When CdHgMgTe<sub>3</sub> (space group Imm2) is calculated with PET-MAD-S 1.6 (machine-learned potential), the volume per atom is 35 A^3/atom.
We ran PET-OMat-S+D3(BJ) (machine-learned potential) on AlNaSe<sub>2</sub> (space group C2/c) (-0.8% isotropic strain within the (001) plane) (remark: doubtful: it relaxed to a cell whose proportions differ from the given one's by over 8%) and found that its volume per atom is 23 A^3/atom.
When Co<sub>2</sub>GaHf (space group P4/mmm) is calculated with GGA-PBEsol, the volume per atom is 13 A^3/atom.
We ran r²SCAN on Ge<sub>2</sub>MgO<sub>5</sub> (space group Cmcm) and found that its volume per atom is 11 A^3/atom.
When As<sub>7</sub>Ga<sub>5</sub>In<sub>2</sub> (space group R3m) is calculated with GGA-PBEsol, the volume per atom is 24 A^3/atom.
When CuIrRuTa (space group Pmmm) is calculated with r²SCAN, the volume per atom is 14 A^3/atom.
We ran r²SCAN on Ba2Cu3AgO4 (space group C2/m) (at 4.5 GPa) and found that its volume per atom is 16 A^3/atom.
We ran r²SCAN on 8H-silicon carbide (+0.5% isotropic strain within the (0001) plane) and found that its volume per atom is 10 A^3/atom. As measured, unstrained SiC (8-layer polytype, P63mc) has a volume of 10.34 Å³/atom (diffraction).
We ran MEAM (force field) on L11 PtCu (space group R-3m) (+1.5% biaxial strain in the (11-20) plane) and found that its volume per atom is 14 A^3/atom.
We ran PET-MAD-S 1.6 (machine-learned potential) on tetragonal LiY<sub>2</sub>Ag (space group P4/mmm, #123) and found that its volume per atom is 25 A^3/atom.
When ordered CsGaBr<sub>0.5</sub>Cl<sub>2.5</sub> (space group P1) (+1% isotropic strain within the (001) plane) is calculated with GGA-PBEsol, the volume per atom is 35 A^3/atom.
We ran SevenNet-l3i5 (machine-learned potential) on Ta2MoVC4 (space group Pmm2) and found that its volume per atom is 11 A^3/atom.
We ran r²SCAN on BiCuO<sub>8</sub>W<sub>2</sub> (space group P1) (-1% isotropic strain within the (001) plane) and found that its volume per atom is 13 A^3/atom. Experimentally, unstrained BiCuO8W2 (P1) has a volume of 13.12 Å³/atom (diffraction).
When ordered PbSe<sub>0.5</sub>Te<sub>0.5</sub> (space group Pmm2) (+2.4% uniaxial deformation along [010]) is calculated with PET-MAD-S 1.6 (machine-learned potential), the volume per atom is 34 A^3/atom.
We ran GGA-PBEsol on BaP<sub>2</sub>Ta (space group R-3m) and found that its volume per atom is 22 A^3/atom.
When CNNb<sub>2</sub>Ti<sub>2</sub> (space group Pm) is calculated with r2SCAN+D3(BJ), the volume per atom is 13 A^3/atom.
When ordered CdGe<sub>0.5</sub>Si<sub>0.5</sub>N<sub>2</sub> (space group I-4) is calculated with MACE-MPA-0+D3(BJ) (machine-learned potential), the volume per atom is 12 A^3/atom.
We ran GGA-PBEsol on Ba4Zn2AsP3 (space group Cm) and found that its volume per atom is 28 A^3/atom.
When C<sub>2</sub>VZr (space group P6<sub>3</sub>/mmc) is calculated with r²SCAN, the volume per atom is 11 A^3/atom.
We ran PET-MAD-S 1.6 (machine-learned potential) on F<sub>6</sub>HgNaRb (space group P312) and found that its volume per atom is 19 A^3/atom.
When SrCaZnAs2 (space group Cmc21) is calculated with BEEF-vdW, the volume per atom is 26 A^3/atom.
We ran HSE06+D3(BJ) on titanium ditelluride (TiTe<sub>2</sub>) (space group P6<sub>3</sub>mc) (+4.5% isotropic strain within the (0001) plane) and found that its volume per atom is 27 A^3/atom. In experiments on unstrained TiTe2 (P-3m1), the volume is 26.76 Å³/atom (diffraction).
We ran CAM-B3LYP on F<sub>4</sub>O<sub>2</sub>Rb<sub>2</sub>Se (space group I4/mmm) and found that its volume per atom is 18 A^3/atom.
We ran TM on GeInPt<sub>5</sub> (space group P4/mmm) and found that its volume per atom is 16 A^3/atom.